DFT results

| Compound | Symmetry | Case | experiment | Functional | Result |
|---|---|---|---|---|---|
| columbite-type CaNb$_2$O$_6$ | - | using the r²SCAN-relaxed structure | - | HSE06 with spin-orbit coupling | theoretical least direct gap 5.42 eV |
| antiferroelectric KCN | - | - | KCN (Fm-3m): formation enthalpy = -113.5 kJ/mol (298 K) | B3LYP | formation energy -0.43 eV/atom |
| HoCoO3 | Pnma | - | - | PBEsol | formation energy -2.42 eV/atom |
| B20 FeGe | P2$_1$3 | - | Debye temperature = 390 K (cubic B20, single crystal, calorimetric, low-temperature specific heat) | BEEF-vdW | longitudinal speed of sound 5.40 km/s; transverse speed of sound 3.11 km/s; Debye temperature 438 K |
| 1T-PtS2 | P-3m1 | - | cohesive energy = 4.25 eV per atom (heats of formation) | r2SCAN+rVV10 | cohesive energy 4.54 eV per atom |
| tetragonal gamma-LiAlO$_2$ | - | - | volume = 10.52 Å³/atom (diffraction) | HSE06+D3 | volume 10.1 Å³/atom |
| antifluorite Li$_2$O | - | - | a = 4.62 Å (fluorite, X-ray diffraction) | vdW-DF3-opt2 | lattice constant a 4.589 Å |
| Cs2Hg3S4 | Ibam | - | band gap = 2.81 eV (direct) | HSE06 | theoretical band gap 2.81 eV |